Simulation summary

r2SCAN run on K2PaTe3O12 [R-3m] finished: mean atomic volume = 16 A^3/atom
r2SCAN+rVV10 run on K2LiPa3S8 [Cm] finished: mean atomic volume = 29 A^3/atom
r2SCAN run on La4Ni3RuSi4 [P-4m2] finished: mean atomic volume = 21 A^3/atom
r2SCAN run on ThRu3Si2 [P6/mmm] finished: mean atomic volume = 16 A^3/atom
r2SCAN+rVV10 run on CsTl2InCl4 [P2/m] finished: mean atomic volume = 34 A^3/atom
r2SCAN run on Nb15Mo [Cmmm] finished: mean atomic volume = 18 A^3/atom
r2SCAN+U+rVV10 run on KFe3Cl8 [C2/m] finished: mean atomic volume = 26 A^3/atom
r2SCAN+U+rVV10 run on K3NaCo2Cl8 [P-3m1] finished: mean atomic volume = 27 A^3/atom
r2SCAN run on dysprosium gallium garnet (Dy3Ga5O12) finished: mean atomic volume = 12 A^3/atom; vs measured: volume = 11.65 Å³/atom (300 K, diffraction)
r2SCAN run on Li3LuAs2 [P-3m1] finished: mean atomic volume = 17 A^3/atom
r2SCAN+rVV10 run on NaHBrCl [Cm] finished: mean atomic volume = 23 A^3/atom
r2SCAN run on Nb4InB2P [P-6m2] finished: mean atomic volume = 15 A^3/atom
r2SCAN run on Hf6IrIn2 [P-62m] finished: mean atomic volume = 21 A^3/atom
r2SCAN run on Na2PtF6 [P4_2/mnm] finished: mean atomic volume = 14 A^3/atom
r2SCAN run on Cu2InF8 [I422] finished: mean atomic volume = 12 A^3/atom
r2SCAN run on Zr6MnGa2 [P-62m] finished: mean atomic volume = 20 A^3/atom
r2SCAN+U run on BiNi2InO6 [R3] finished: mean atomic volume = 12 A^3/atom
r2SCAN run on La2CuPtO6 [P2_1/m] finished: mean atomic volume = 13 A^3/atom
r2SCAN run on WMn2Ni9 [P4/mmm] finished: mean atomic volume = 11 A^3/atom
r2SCAN run on KLiMnS2 [I-4m2] finished: mean atomic volume = 21 A^3/atom
r2SCAN run on NaLi3MnN3 [R-3] finished: mean atomic volume = 11 A^3/atom
r2SCAN run on CaPdPtGa5 [Imm2] finished: mean atomic volume = 18 A^3/atom
r2SCAN run on Na2Tl2OsO6 [C2/m] finished: mean atomic volume = 16 A^3/atom
r2SCAN+U+rVV10 run on VOI2 [Immm] finished: mean atomic volume = 25 A^3/atom